DFT results

## Cu3 Ni3 Sn2 in R3m
rev-vdW-DF2 results
calculated energy gap: 0.0 eV

## LaPd2As2 in I4/mmm, +4.5% biaxial strain in the (001) plane, other dimensions held
r2SCAN results
calculated energy gap: 0.0 eV
measured: unstrained LaPd2As2 (ThCr2Si2 type, collapsed tetragonal, I4/mmm): band gap = 0 eV (a metal, no gap)

## MoPdGe in P4/nmm
LDA results
calculated energy gap: 0.0 eV

## PbSnTe2 in Pmma, -1% biaxial strain in the (001) plane
LAK results
calculated energy gap: 0.0 eV

## La2 Mn1 O6 Sc1 in P4/mmm, pressurized to 3 GPa
PBEsol results
calculated energy gap: 0.0 eV

## Hg2 Pb1 Te4 Zn1 in Pmm2, -0.5% (001) biaxial strain
HSE06 results
calculated energy gap: 0.6 eV

## NaInSTe in Pmm2, on the lattice of NaBiSTe
PBE results
calculated energy gap: 0.0 eV

## hexagonal diamond elemental silicon, +4.5% (0001) biaxial strain
HSE06 results
calculated energy gap: 0.9 eV
measured: unstrained Si (4-layer polytype, P63/mmc): band gap = 1.2 eV (optical transmission)

## ordered InGa0.5Al0.5O3 in P-6m2, -0.5% (0001) biaxial strain
GW (G0W0@PBE) results
calculated energy gap: 3.5 eV

## Cd2PI in R3m, +1% uniaxial strain along [1-100]
PBE+D3(BJ) results
remark: doubtful: so small a gap may close between the k-points
calculated energy gap: 0.1 eV

## PbGe4S5 in I4/mmm
PBEsol results
calculated energy gap: 0.0 eV

## TaW4Nb3 in Cmmm
rSCAN results
calculated energy gap: 0.0 eV

## ordered Ga0.5Al0.5As in P3m1
GW (G0W0@PBE) results
calculated energy gap: 1.5 eV

## ordered In0.5Al0.5P in P3m1
GW (G0W0@LDA) results
calculated energy gap: 2.1 eV
measured: In0.5Al0.5P (zincblende random alloy, F-43m): smallest direct gap = 2.6 eV (film, low-temperature optical absorption)

## Fe1 Mn1 Pt1 in Fmm2, in the MnFeNi lattice
RPBE results
calculated energy gap: 0.0 eV

## Ba1 Mg1 O8 Sn2 Sr2 in P-3m1
r2SCAN results
calculated energy gap: 2.9 eV

## delafossite CuInO2 in R-3m
mBJ results
calculated energy gap: 0.6 eV

## ordered PtGe0.5Si0.5 in Pmn21
AM05 results
calculated energy gap: 0.0 eV

## ordered In0.5Ga0.5S0.25Se0.75 in P3m1, ε_biax = +2% in the (0001) plane, all other strains zero
PBE0@PBE results
calculated energy gap: 1.1 eV

## Co1 V3 in Pm-3n
WC results
calculated energy gap: 0.0 eV

## Ba1 Na1 P6 in Cm, [001]–[010] shear strain: +1.12%
PBE results
calculated energy gap: 0.0 eV

## Br1 Ga1 S1 in Pmmn, ε = -3.6% along [010], all other strain components zero
GW (G0W0@PBE) results
calculated energy gap: 2.2 eV

## ordered Na0.5Li0.5NbO3 in R3, -1.5% (11-20) biaxial strain
PBE results
calculated energy gap: 4.0 eV

## ScCu2InO4 in C2/m, -2% biaxial strain in the (001) plane
PBE results
calculated energy gap: 1.2 eV